La₂MgO₄ [I4/mmm] was studied in r²SCAN, where its lattice constant a equals 3.888 Å, its lattice constant c equals 12.52 Å, its density equals 6.426 g/cm³, its mean distance to the nearest neighbour equals 2.132 Å and its mean distance from La to its 9 nearest neighbours equals 2.653 Å. Within PBE+D3, a sheet of BiSbTe3 (two layers, parallel, Te over Te) (remark: doubtful) is found to have an ionization potential of 4.97 eV. Li2TaNbN2Cl2 [P3m1] (2 + 2 superlattice) was studied in PW91, where its density of states within about 0.4 eV of the Fermi level equals 0.406 states/eV per atom. ordered Al₀.₅Ga₀.₅P [P-4m2] (m/n superlattice, m = 1, n = 1) was studied in GGA-PBE (remark: doubtful), where its mean electron effective mass equals 0.43 electron masses. A nanosheet of MoSe₂ (2L, θ = 180°, Se-over-hollow registry) was studied in GLLB-SC, where its calculated band gap equals 1.92 eV. Within PET-OMAD-S (machine-learned potential), ordered Sn₀.₂₅Si₀.₂₅Ge₀.₅ [P3m1] is found to have a volume of 24.9 Å³ per atom. Within HSE06, a nanosheet of NiClBr is found to have a calculated band gap of 3.45 eV. A nanosheet of VS₂ (2L, parallel, top-layer S over bottom-layer V) was studied in PBE+D3(BJ), where its work function equals 5.96 eV. Within TPSS, RuTiSrBaO₆ [P4mm] (m/n superlattice, m = 1, n = 1) (remark: doubtful) is found to have a net magnetic moment of 0.09 μB per atom. Within MACE-MPA-0 (machine-learned potential), Ca₄AsPO [I4mm] (m/n superlattice, m = 1, n = 1) is found to have a volume of 22.8 Å³ per atom. Within HSEsol, a sheet of InGaSeTe (two layers, turned 180°, Te over a hollow) (remark: doubtful) is found to have an ionization potential of 6.00 eV. CrNF [Cmmm] was studied in PBEsol+U, where its net magnetic moment equals 0.67 μB per atom. PbSnSSe [P3m1] (m/n superlattice, m = 4, n = 4) was studied in vdW-DF-cx, where its density of states within about 0.4 eV of the Fermi level equals 0.097 states/eV per atom. Within GGA-PBEsol, LiNbO3-type TaLiO₃ is found to have a calculated band gap of 3.85 eV. Measurements on it find a band gap of 4.8 eV (powder, UV-vis diffuse reflectance). InAlAsBi [Pmm2] was studied in GGA-PBEsol, where its highest zone-centre vibration of the computed cell equals 309.7 cm⁻¹. Within PBE+D3(BJ), a nanosheet of WSTe is found to have a formation energy of -0.33 eV per atom. CaSrN [P2/m] (m/n superlattice, m = 1, n = 1) was studied in PET-OMat-S (machine-learned potential), where its volume equals 27.1 Å³ per atom. A nanosheet of ScInSTe₂ (double layer, 180° relative rotation, S over a deeper Te site) was studied in PBE+D3(BJ), where its binding energy of the two layers equals 0.384 J/m². Within LDA, a nanosheet of NbSe₂ (2L, θ = 180°, Se-over-hollow registry) is found to have a density of states within about 0.2 eV of the Fermi level of 0.864 states/eV per atom. Within GGA-PBE, a nanosheet of HfSe₂ (parallel-stacked bilayer, Se on top of Se) is found to have a calculated smallest direct gap of 1.443 eV. Within PET-OMat-S (machine-learned potential), AlGaInAs₃ [Pc] (m/n superlattice, m = 2, n = 2) is found to have a bulk modulus of 57 GPa. Mn3Fe3SnGe [P-6m2] (1 + 1 superlattice) was studied in GGA-PBE (remark: doubtful: it includes the strain energy of another functional's geometry), where its formation energy equals 0.07 eV per atom. YLaAl₂O₆ [R32] (m/n superlattice, m = 1, n = 1) was studied in MACE-MPA-0 (machine-learned potential), where its volume equals 10.8 Å³ per atom. Within GFN1-xTB (tight binding), ordered InP₀.₅As₀.₅ [P-4m2] is found to have a shear modulus (Hill average) of 18.64 GPa, a Young's modulus (Hill average) of 50.72 GPa, an elastic constant C11 of 90.83 GPa, an elastic constant C12 of 39.57 GPa, an elastic constant C13 of 51.67 GPa and an elastic constant C33 of 76.98 GPa. Within PBE+D3(BJ), a nanosheet of GaIn₂Se₄ (double layer, interlayer rotation 180°, Se–Se eclipsed across the interface) is found to have a calculated band gap of 0.00 eV. WTaSiGe [Pmm2] (m/n superlattice, m = 1, n = 1) was studied in MACE-MPA-0 (machine-learned potential) (remark: doubtful: it relaxed to a cell whose proportions differ from the given one's by over 8%), where its shear modulus (Hill average) equals 69.36 GPa, its Young's modulus (Hill average) equals 184.2 GPa, its Poisson's ratio (Hill average) equals 0.328, its longitudinal speed of sound in a polycrystal equals 4.736 km/s, its transverse speed of sound in a polycrystal equals 2.399 km/s and its elastic Debye temperature equals 317.5 K. A nanosheet of ordered In₀.₅Ga₀.₅S (2L, θ = 180°, S atop In) was studied in HSE06@PBE, where its calculated band gap equals 2.29 eV. Within rev-vdW-DF2, a nanosheet of B₂CTe (2L, parallel, top-layer B over bottom-layer Te) is found to have a density of states within about 0.2 eV of the Fermi level of 0.265 states/eV per atom and a binding energy of the two layers of 0.536 J/m². Within LDA, WMoGe₂Si₂ [Amm2] (m/n superlattice, m = 1, n = 1) is found to have a mean distance from Mo to its 10 nearest neighbours of 2.643 Å. Within LDA, PdNiPt₂Si₂ [P-4m2] (m/n superlattice, m = 1, n = 1) is found to have a density of states within about 0.4 eV of the Fermi level of 0.410 states/eV per atom. Within LDA, a nanosheet of HgGeSe₂ (double layer, interlayer rotation 180°, Se–Se eclipsed across the interface) (remark: doubtful) is found to have an ionization potential of 5.72 eV. A sheet of SnSb2Te4 (two layers, parallel, Te over a deeper Te) was studied in r²SCAN, where its ionization potential equals 4.69 eV.